DFT results

HSE06 run on rhombohedral K₂TlAl₃F₁₂ (R3̄m, No. 166) finished: theoretical minimum direct band gap = 6.84 eV, bandgap calculated with spin–orbit coupling (SOC) = 6.41 eV, theoretical direct band gap with SOC = 6.51 eV
HSE06 run on tetragonal Ba₂IBrF₂ (P4mm, No. 99) finished: theoretical minimum direct band gap = 5.43 eV, bandgap calculated with spin–orbit coupling (SOC) = 5.10 eV, theoretical direct band gap with SOC = 5.10 eV
HSE06 run on triclinic C₁₄H₉Cl₃N₂ (P1̄, No. 2) finished: theoretical minimum direct band gap = 4.42 eV, bandgap calculated with spin–orbit coupling (SOC) = 4.40 eV
r2SCAN+rVV10 run on monoclinic NH₄H₂PO₃ (P2₁/c, No. 14) finished: theoretical minimum direct band gap = 7.24 eV
HSE06 run on KTh2(PO4)3 (C2/c) finished: theoretical minimum direct band gap = 7.03 eV, bandgap calculated with spin–orbit coupling (SOC) = 7.05 eV, theoretical direct band gap with SOC = 7.05 eV
HSE06 run on RbNaTeCl6 (P312) finished: theoretical minimum direct band gap = 3.91 eV, bandgap calculated with spin–orbit coupling (SOC) = 3.50 eV, theoretical direct band gap with SOC = 3.54 eV
HSE06 run on Bi2WO6 (Pca21) finished: theoretical minimum direct band gap = 3.37 eV, bandgap calculated with spin–orbit coupling (SOC) = 3.35 eV, theoretical direct band gap with SOC = 3.35 eV
HSE06 run on tetragonal Sr₂NiTaO₆ (I4/m, No. 87) finished: theoretical minimum direct band gap = 1.54 eV
HSE06 run on AgCdRhF6 (P42nm) finished: theoretical minimum direct band gap = 3.34 eV, bandgap calculated with spin–orbit coupling (SOC) = 3.27 eV
HSE06 run on KVHBP2O9 (P-1) finished: theoretical minimum direct band gap = 3.23 eV
r2SCAN+rVV10 run on SrYbI2F2 (P4mm) finished: theoretical minimum direct band gap = 0.96 eV, bandgap calculated with spin–orbit coupling (SOC) = 0.41 eV
HSE06 run on monoclinic C₁₃H₂₃ClO (P2₁, No. 4) finished: theoretical minimum direct band gap = 6.26 eV, bandgap calculated with spin–orbit coupling (SOC) = 6.26 eV
HSE06 run on zircon-type LuAsO₄ finished: theoretical minimum direct band gap = 5.98 eV, bandgap calculated with spin–orbit coupling (SOC) = 5.88 eV
HSE06 run on Na2InGaTe4 (I-4) finished: theoretical minimum direct band gap = 2.21 eV, bandgap calculated with spin–orbit coupling (SOC) = 2.01 eV, theoretical direct band gap with SOC = 2.01 eV
HSE06 run on SrMo2O4(PO4)2 (P21/c) finished: theoretical minimum direct band gap = 4.24 eV, bandgap calculated with spin–orbit coupling (SOC) = 4.18 eV
HSE06 run on AlVTe2O8 (P21/c) finished: theoretical minimum direct band gap = 3.94 eV, bandgap calculated with spin–orbit coupling (SOC) = 3.93 eV, theoretical direct band gap with SOC = 3.93 eV [lab value: band gap 2.9 eV (UV-vis diffuse reflectance)]
HSE06 run on Rb3La3NpO8 (R-3m) finished: theoretical minimum direct band gap = 3.13 eV
r2SCAN+rVV10 run on monoclinic HgInS (C2/m, No. 12) finished: theoretical minimum direct band gap = 1.70 eV, bandgap calculated with spin–orbit coupling (SOC) = 0.99 eV
HSE06 run on monoclinic C₁₃H₁₀BrNO (P2₁, No. 4) finished: theoretical minimum direct band gap = 3.23 eV, bandgap calculated with spin–orbit coupling (SOC) = 3.06 eV
HSE06 run on trigonal ZrTi₃S₆ (P3̄1c, No. 163) finished: theoretical minimum direct band gap = 0.17 eV
GW (G₀W₀@r2SCAN) run on 6H-SiC (P6₃mc, No. 186) finished: theoretical minimum direct band gap = 4.46 eV, renormalisation factor Z at the valence-band maximum = 0.80, quasiparticle weight at the conduction band minimum = 0.83 [lab value: SiC (cubic, F-43m): smallest direct gap 6.0 eV (300 K)]
HSE06 run on trigonal BaPtNpO₆ (P312, No. 149) finished: theoretical minimum direct band gap = 2.98 eV
r2SCAN run on ErCrO4(OH) (P21/c) (remark: 4f levels left out) finished: theoretical minimum direct band gap = 2.76 eV
HSE06 run on orthorhombic K₂PbCu(NO₂)₆ (Fmmm, No. 69) finished: theoretical minimum direct band gap = 2.30 eV, bandgap calculated with spin–orbit coupling (SOC) = 2.13 eV
r2SCAN run on monoclinic AgPuF₅ (C2/c, No. 15) finished: theoretical minimum direct band gap = 1.23 eV, bandgap calculated with spin–orbit coupling (SOC) = 1.21 eV
HSE06 run on triclinic C₁₅H₁₈N₄O₂ (P1̄, No. 2) finished: theoretical minimum direct band gap = 4.64 eV, bandgap calculated with spin–orbit coupling (SOC) = 4.61 eV
HSE06 run on orthorhombic HgC₁₀N₂H₈Br₂ (Cmmm, No. 65) finished: theoretical minimum direct band gap = 3.02 eV, bandgap calculated with spin–orbit coupling (SOC) = 2.56 eV, theoretical direct band gap with SOC = 2.96 eV
r2SCAN run on trigonal KNaZrF₆ (P3̄1c, No. 163) finished: theoretical minimum direct band gap = 7.92 eV
HSE06 run on tetragonal CsLi₂BaBr₅ (P4/mmm, No. 123) finished: theoretical minimum direct band gap = 5.52 eV, bandgap calculated with spin–orbit coupling (SOC) = 5.39 eV
HSE06 run on orthorhombic Sc₂CrIrO₈ (Cmmm, No. 65) finished: theoretical minimum direct band gap = 1.06 eV
HSE06 run on monoclinic In₂Sn₂Te₅ (C2/m, No. 12) finished: theoretical minimum direct band gap = 0.37 eV, bandgap calculated with spin–orbit coupling (SOC) = 0.29 eV, theoretical direct band gap with SOC = 0.34 eV
HSE06 run on triclinic C₂₆H₂₄N₆O₄ (P1̄, No. 2) finished: theoretical minimum direct band gap = 3.02 eV, bandgap calculated with spin–orbit coupling (SOC) = 3.02 eV